rhombohedral CaCu₄P₂ (R3̄m, No. 166) was studied in HSE, where its calculated E_gap equals 0.00 eV. Within HSE, monoclinic TlC₂O₂ (C2/m, No. 12) is found to have a calculated E_gap of 2.82 eV. orthorhombic HgGeSe₃ (C222₁, No. 20) was studied in HSE, where its calculated E_gap equals 1.68 eV. α′-calcium tetrahydroborate (I4̄2d, No. 122) was studied in r²SCAN, where its calculated E_gap equals 5.64 eV. Within LDA, SrTl (Pm-3m) is found to have a cell volume per atom of 30.8 Å³ per atom. When SrTl (Pm-3m) is measured, the volume is 32.58 Å³/atom (diffraction). Within r²SCAN, hexagonal Ti₂P (P6̄2m, No. 189) is found to have a ρ of 4.77 g/cc, a decomposition energy ΔE_d (compound minus competing phases) of 13 meV/atom, a cohesive energy (E_coh) of 5.40 eV/atom and a density of states at the Fermi energy of 0.90 per eV per atom. When Ti2P (phase not stated) is measured, the density is 4.67 g/cm³ (X-ray). tetragonal K₂TlAlTe₄ (I4̄2m, No. 121) was studied in GGA-PBEsol, where its ρ equals 5.23 g/cc. orthorhombic ScBe (Cmcm, No. 63) was studied in r²SCAN, where its magnetic moment per atom equals 0.18 Bohr magnetons per atom. Within r²SCAN, hexagonal ZnAl (P6₃/mmc, No. 194) is found to have a r2SCAN square-wire resistivity ρ (w = 8 nm, T = 300 K) of 11.1 uOhm cm. monoclinic LiV₂ReO₉ (P2, No. 3) was studied in r²SCAN, where its ρ equals 3.88 g/cc, its decomposition energy ΔE_d (compound minus competing phases) equals 104 meV/atom and its cohesive energy (E_coh) equals 5.54 eV/atom. cubic LiScIrGe (F4̄3m, No. 216) was studied in PBEsol with the coupling to phonons, where its electronic heat capacity coefficient γ_el equals 10.17 mJ/(mol K²). Within r²SCAN, B2 YCd (Pm3̄m, No. 221) is found to have a r2SCAN square-wire resistivity ρ (w = 8 nm, T = 300 K) of 40.4 uOhm cm. Within r²SCAN, Re2B3 (R-3m) is found to have a magnetic moment per atom of 0.00 Bohr magnetons per atom. cubic VMnFeNi (F4̄3m, No. 216) was studied in r²SCAN, where its magnetic moment per atom equals 1.26 Bohr magnetons per atom. SrGaSnH (P3m1) was studied in HSE, where its calculated smallest valence-to-conduction band separation at the same k-point equals 1.21 eV. orthorhombic zinc(II) selenocyanate (P2₁2₁2₁, No. 19) was studied in HSE06, on the structure from r2SCAN, where its HSE06 electronic dielectric constant equals 2.97.